First-principles data

| Formula | Symmetry | Case | experiment | Method | Remark | Result |
|---|---|---|---|---|---|---|
| rhombohedral In2O3 (0001) | - | 7.3 Å slab | bulk In2O3 (bixbyite, Ia-3): band gap 2.93 eV | HSE06@PBE | - | calculated direct band gap 2.961 eV |
| cubic CdSe | F-43m | Te_Se center, 1 out of 16 | - | LDA | - | a 6.022 Å; average distance from the impurity site to the 4 nearest atoms 2.733 Å; lattice volume change on a per-atom basis 1.188 % |
| RbRu2Ge2 | Fddd | (010) surface, 5.3 Å film | - | PBE | - | γ_surf 1.0 J/m² |
| hcp Li | P63/mmc | - | volume 21.34 Å³/atom (78 K, diffraction) | PBE | - | average volume per atom 20 Å³ per atom |
| BeCo (110) | Pm-3m | 7.3 Å slab | - | PBE | - | magnetization M 0.4 μB per atom |
| AuAg3 | - | (0001)-cut slab, roughly 10 Å in thickness, outermost Ag sites occupied by Cu | - | PBEsol | doubtful | DOS within ~0.2 eV of E_F 0.253 states/eV per atom |
| FeCo2NiPd4 | Pm | - | - | EAM (force field) | - | bulk modulus 179 GPa |
| B2 CoFe (110) | Pm-3m | 8.0 Å slab | - | PBE | - | work function 4.8 eV |
| AgPdMn2As2 (001) | P-4m2 | 19.5 Å slab | - | PBE | not the ground state | work function 4.1 eV |
| ZrTaMoWSi8 | P2 | - | - | PBE | - | DOS within ~0.4 eV of E_F 0.349 states/eV per atom |
| ordered NiGe0.5Si0.5 (110) | Pmm2 | 4.6 Å slab | - | PBE | - | mean NN distance 2.349 Å; slab thickness between the outermost nuclei 2.662 Å; min. internuclear distance 2.312 Å |
| HfPtSSe3 | Pm | sheet, 2 layers | - | PBE+D3(BJ) | - | energy of cleavage 0.5 J/m² |
| LiCu2Cd (10-10) | P63/mmc | 7.3 Å slab | - | PBE | doubtful: it includes the strain energy of another functional's geometry | γ_surf 1.1 J/m² |
| ordered LiBr0.5Cl0.5 | P4/mmm | - | - | HSEsol | doubtful: it includes the strain energy of another functional's geometry | alloy formation enthalpy from the Fm-3m parent compounds LiCl and LiBr 16.95 meV/atom |
| Pt4Ag4Mg3Pb | Pmm2 | - | - | LDA | - | crystallographic density D_x 11.66 g/cm3; mean NN distance 2.735 Å; a 5.195 Å; unit cell dimension b 5.475 Å; c-axis length 7.469 Å; avg. distance from Pb to its 16 NNs 3.189 Å |
| ordered Cd0.5Zn0.5Se | P63mc | Br_Se center (next to 1 Cd and 3 Zn), (0001) biaxial strain ε_∥ = -1.5% (ordered-cell indexing), 1 of 16 sublattice sites | - | PBEsol | - | a 4.068 Å; c-axis length 14.02 Å; average distance from the impurity site to the 4 nearest atoms 2.727 Å; lattice volume change on a per-atom basis 1.442 % |
| 6H-ZnS (10-10) | P63mc | 7.8 Å slab | ZnS (phase not stated): ionisation energy 7.5 eV | HSE06@PBE | - | ionization energy 5.9 eV |
| BiGaO3 (11-20) | R3c | 8.3 Å slab | - | r2SCAN+rVV10 | doubtful: it includes the strain energy of another functional's geometry | γ_surf 1.4 J/m² |
| Cu2Zn | I4/mmm | neutral O_i center, 27-atom simulation cell, with respect to the elemental phases | - | LDA | doubtful: it includes the strain energy of another functional's geometry | formation energy -0.8 eV |
| CrPS4 | C2/m | - | ordered moment 2.8 μB (for Cr, give or take 0.1, at 3 K, by neutron diffraction, on a powder) | r²SCAN | - | max. atomic spin moment m_s 2.971 μ_B |
| A15 Ti3Ir | - | Cd_Ir center, 25% Cd doping | - | r²SCAN | - | a 5.049 Å; average distance from the impurity site to the 12 nearest atoms 2.895 Å; lattice volume change on a per-atom basis 3.014 % |
| C11b HfPd2 | - | neutral Vac_Hf center, +2.4% biaxial (001) strain, 27-atom supercell, Pd-rich conditions | - | r²SCAN | doubtful: it includes the strain energy of another functional's geometry | formation energy 2.4 eV |
| NbAlN2 (11-20) | P-3m1 | 7.2 Å slab | - | PBEsol | - | work function 3.6 eV |
| BC8 Si (001) | - | 13.3 Å layer with hydrogen surface passivation | - | r²SCAN | - | ionization energy 4.4 eV |